Computed values

[r2SCAN+rVV10] tetragonal GaV4Ge (No. 123): optical reflectance for 589 nm light = 53.48 %, real part of the complex refractive index at 589 nm = 4.064, extinction coefficient k at 589 nm = 3.049, real part of the complex refractive index at 193 nm = 1.833, extinction coefficient k at 193 nm = 2.472
[r2SCAN] rhombohedral ordered In0.25Al0.75Sb0.5As0.5 (No. 160), -0.75% (0001) biaxial strain: strain energy = 1.266 meV atom⁻¹, average in-plane stress (tensile positive) = -0.982 GPa
[HSE06] Sc3InGaN5 (Imm2): computed Eg = 2.1 eV
[HSE06] rhombohedral Ta2SrBa2O8 (No. 166): computed Eg = 5.9 eV
[mBJ] tetragonal MoRb2OCl5 (No. 107): max. atomic spin moment ms = 0.943 Bohr magnetons
[SevenNet-l3i5 (machine-learned potential)] tetragonal Pt4Rh5 (No. 139), +1.5% [110] uniaxial strain: strain energy = 1.394 meV atom⁻¹, uniaxial stress σ (positive in tension) = 2.031 GPa
[r2SCANh] monoclinic scandium oxyiodide (No. 12), biaxially strained by -3% in the (100) plane, cell otherwise fixed: computed Eg = 2.9 eV
[PBEsol] monoclinic BiYSr2O2Te3 (No. 8), biaxially strained by +2.4% in the (001) plane, cell otherwise fixed (remark: doubtful): CBM effective mass = 0.70 m_e
[HSE06+BSE] tetragonal LiSbO2 (No. 129): median of the energy distribution of optical transitions = 3.857 eV
[MS2] monoclinic Y3PS2 (No. 12), ordered Immm structure: DOS near EF (about ±0.4 eV) = 0.360 states/eV per atom
[PBEsol] hexagonal zirconium monoxide: ΔEf = -2.8 eV per atom
[LDA] monoclinic Mg2Ge3ZnS6 (No. 10): DOS near EF (about ±0.4 eV) = 0.057 states/eV per atom
[r2SCAN] triclinic PbIn2HgI3Cl (No. 1), P1-ordered, unlike-pair fraction 40%: hole effective mass (harmonic mean over directions) = 0.567 m_e, total energy with respect to the Cm configuration with 42% unlike-atom pairs = 6.474 meV atom⁻¹
[AM05+SOC] B1 lanthanum antimonide: DOS near EF (about ±0.2 eV) = 0.166 states/eV per atom
[LDA] triclinic C11H12FIN4O3 (No. 1), at 0.5 GPa: CBM effective mass = 1.90 m_e
[r2SCAN] rhombohedral Zr6CBi (No. 148): ΔEf = -0.4 eV per atom
[evGW@r2SCAN] SrLi2O2 (I41/amd): computed Eg^dir = 5.765 eV
[OFR2] cubic BiSnAg (No. 216) (remark: doubtful: the k-mesh, or the interpolation on it, may be too coarse): DOS near EF (about ±0.4 eV) = 0.490 states/eV per atom
[SevenNet-l3i5 (machine-learned potential)] monoclinic Zn3Si2GeP6 (No. 5): ΔEf = -0.3 eV per atom
[r2SCAN] orthorhombic ordered Cd0.5Mg0.5Se (No. 36): volume per atom = 26 A^3/atom
[optB88-vdW] tetragonal TiAlAgSe4 (No. 82): volume per atom = 27 A^3/atom
[PBEsol] R-phase TiNi (No. 147), [0001], [1-100] shear strain component = +1.12%: DOS near EF (about ±0.4 eV) = 1.187 states/eV per atom, strain energy = 0.206 meV atom⁻¹, shear stress = 0.451 GPa
[r2SCAN+D3(BJ)] orthorhombic ReVMo2S8 (No. 44): computed Eg = 0.6 eV
[r2SCAN] orthorhombic V2NbGe2Si4 (No. 42): calculated density = 5.991 g/cm³, mean nearest-neighbour distance = 2.605 Å, unit cell dimension a = 4.568 Å, b-axis lattice constant = 8.027 Å, c lattice constant = 13.68 Å, average nearest-neighbor distance at the 10-coordinate V site = 2.642 Å
[rev-vdW-DF2] tetragonal lithium (No. 139): DOS near EF (about ±0.2 eV) = 0.498 states/eV per atom, avg. Fermi velocity vF = 7.947 10⁵ m/s, modulus of rigidity (Hill average) = 5.85 GPa, Hill-averaged Young's modulus = 15.38 GPa, C11 = 26.38 GPa, C12 = 2.69 GPa; vs experimental value: Li (Im-3m): Young's modulus 11.8 GPa; Li (bcc, Im-3m): shear modulus 4.24 GPa (298 K)
[r2SCAN] monoclinic LiP3O8 (No. 12): volume per atom = 11 A^3/atom
[HSE06] MnFe4Co2Pd (I4/mmm): net magnetic moment μ = 2.5 Bohr magnetons per atom
[LDA] cubic Mn7SrO12 (No. 204), -3% (001) biaxial strain: DOS near EF (about ±0.4 eV) = 0.473 states/eV per atom, spin polarization P close to the Fermi level = -22.97 %, max. atomic spin moment ms = 3.768 Bohr magnetons
[PBEsol+D3] cubic ordered RbMg0.5Cd0.5F3 (No. 225): bulk modulus K = 68 GPa
[PBEsol] hexagonal FeGe (P6/mmm), +1.5% uniaxial strain along [0001]: DOS near EF (about ±0.2 eV) = 0.772 states/eV per atom, spin polarization P close to the Fermi level = -55.34 %, max. atomic spin moment ms = 1.374 Bohr magnetons, strain energy = 2.409 meV atom⁻¹, uniaxial stress σ (positive in tension) = 3.889 GPa; vs experimental value: unstrained FeGe (P6/mmm): ordered moment 1.7 μB (for Fe, roughly)
[PBEsol] IrCo5Ni4 (P3m1), at 2.5 GPa: unit cell dimension a = 2.512 Å, c lattice constant = 19.87 Å, calculated density = 11.04 g/cm³, mean nearest-neighbour distance = 2.429 Å, minimum first-shell coordination distance d_min of Co = 2.405 Å, maximum first-shell Co–neighbour separation r_max = 2.558 Å
[HISS] trigonal Zn6IrCaBa (No. 156): computed Eg = 0.0 eV